Computed values

MnP-type palladium monosilicide
functional: GGA-PBEsol
volume: 14.5 Å³/atom
expt.: volume 14.65 Å³/atom (diffraction)

MnAu (Pm-3m)
functional: r²SCAN
remark: not the ground state
volume: 16.5 Å³/atom

GeSi7 (Pmm2)
functional: LDA
volume: 19.8 Å³/atom

ordered Ge0.5Si0.5C (P-4m2)
functional: r2SCAN+rVV10
volume: 11.1 Å³/atom

In2AlSb3 (P3m1)
functional: GGA-PBEsol
volume: 32.8 Å³/atom

ordered Sn1.5Ge1.5As4 (R-3m)
functional: r2SCAN+D3(BJ)-ATM
volume: 24.2 Å³/atom

silicon(IV) oxide (P6222), +4.5% strain applied along the [1-100] axis
functional: CHGNet 0.3.0 (machine-learned potential)
volume: 14.2 Å³/atom
expt.: unstrained SiO2 (P6222): volume 13.23 Å³/atom (diffraction)

GeSi5 (Pmma), at p = 3 GPa
functional: GFN1-xTB (tight binding)
volume: 21.7 Å³/atom

Al4TeSeS2 (P3m1)
functional: PET-OMAD-S+D3(BJ) (machine-learned potential)
volume: 23.2 Å³/atom

PdNi (P-6m2)
functional: SevenNet-l3i5 (machine-learned potential)
volume: 13.4 Å³/atom

spinel CuNi2S4
functional: SevenNet-0 (machine-learned potential)
volume: 15.5 Å³/atom

Al3NP2 (P3m1)
functional: rSCAN
volume: 16.9 Å³/atom

barium copper sulfide fluoride (P4/nmm)
functional: MACE-MPA-0 (machine-learned potential)
volume: 19.8 Å³/atom

Ge3Si (P3m1)
functional: GGA-PBEsol
volume: 22.2 Å³/atom

Sr2OCl2 (Cmmm), at 6 GPa
functional: GGA-PBE
volume: 21.8 Å³/atom

NiAgCu2 (R3m)
functional: GGA-PBEsol
volume: 12.5 Å³/atom

ordered CdSe0.2Te0.8 (I4/mmm)
functional: SevenNet-l3i5 (machine-learned potential)
volume: 27.9 Å³/atom

BaSrHf2O6 (P4/mmm), P4/mmm-ordered, unlike-pair fraction 67%
functional: MACE-MPA-0 (machine-learned potential)
volume: 14.5 Å³/atom

Ag6ZnIn (P4/mmm), -0.8% uniaxial strain along [100]
functional: PET-MAD-S 1.6 (machine-learned potential)
volume: 17.5 Å³/atom

MgZn2Te3 (Cm), +3% uniaxial strain along [100]
functional: PET-MAD-S 1.6 (machine-learned potential)
volume: 30.5 Å³/atom

ordered InSb0.75As0.25 (P-43m)
functional: GGA-PBE
volume: 34.7 Å³/atom

gallium(III) antimonide
functional: PBE+D3(BJ)
volume: 28.8 Å³/atom

Sr2Hg2CTe (P-6), at p = 1.5 GPa
functional: PBE+D4
volume: 25.8 Å³/atom

ScZnAlO4 (R3m)
functional: PW91
volume: 11.1 Å³/atom